Within rSCAN, SnSb (P63/mmc) is found to have a cell volume per atom of 29 A^3/atom. Measurements on SnSb (Fm-3m) find a volume of 28.79 Å³/atom (diffraction). Within GGA-PBE, ordered Ge1.5Si1.5N4 (C2) (remark: doubtful) is found to have a hole effective mass (harmonic mean over directions) of 1.371 mₑ. NbS7SeW3 (P3m1) (+0.8% uniaxial deformation along [11-20]) was studied in optB88-vdW, where its D(E) averaged from about 0.4 eV below to about 0.4 eV above EF equals 0.204 states/eV per atom. tetragonal AgInS2 ((110) biaxial strain, ε = -1%) was studied in r²SCAN+rVV10, where its hole effective mass (harmonic mean over directions) equals 0.346 mₑ. Within LDA, SbAs (R3m) is found to have a cell volume per atom of 25 A^3/atom. As measured, SbAs (R-3m) has a volume of 25.35 Å³/atom (diffraction). Mg2CdZnO4 (Pm) was studied in PBEsol+D3, where its hole effective mass (harmonic mean over directions) equals 0.810 mₑ. Within r²SCAN, Si (Ia-3) (3 GPa) (remark: without LO-TO splitting) is found to have a highest optical phonon frequency at Γ of 484 1/cm. In experiments on Si (Fd-3m) at ambient pressure, the highest zone-centre phonon is 520 cm⁻¹ (Raman scattering). AgBr2K (P-3m1) ((0001) biaxial strain, ε = +1.5%) was studied in GGA-PBEsol, where its theoretical bandgap equals 2.1 eV. CdZnTe2 (P-4m2) (+2.4% biaxial strain in the (110) plane) was studied in GGA-PBEsol (remark: without LO-TO splitting), where its highest optical phonon frequency at Γ equals 168 1/cm. α-Fe (+1.5% uniaxial deformation along [110]) was studied in GGA-PBEsol, where its magnetic moment per atom equals 2.2 μB per atom. In experiments on unstrained Fe (Im-3m), the saturation moment per atom is 2.2 μB (bulk). Within PET-OMat-S (machine-learned potential), F14GeSiTl6 (Cmmm) ((100) biaxial strain, ε = +2.4%) is found to have a strain energy per atom of 2.884 meV atom⁻¹ and a direction-averaged in-plane stress σip (positive for tension) of 1.016 GPa. Within GGA-PBE, InGaAlN3 (P3m1) (+1.5% biaxial strain in the (11-20) plane) is found to have a strain energy per atom of 6.122 meV atom⁻¹ and a direction-averaged in-plane stress σip (positive for tension) of 6.277 GPa. NbO6Sr2Ti (P4/mmm) ((110) biaxial strain, ε = -0.8%) was studied in GGA-PBEsol, where its D(E) averaged from about 0.2 eV below to about 0.2 eV above EF equals 0.187 states/eV per atom, its strain energy per atom equals 1.853 meV atom⁻¹ and its direction-averaged in-plane stress σip (positive for tension) equals -2.815 GPa. SnGeSi14 (P-42m) was studied in r²SCAN, where its heat of formation equals 0.0 eV/atom. Within EAM (force field), W3Cu2Al4 (C222) is found to have a lowest zone-center optical phonon frequency (negative if imaginary) of 50.89 1/cm. Ti7Cu3Al4 (P4mm) was studied in GGA-PBE (remark: doubtful), where its maximum local spin moment equals 0.362 Bohr magnetons.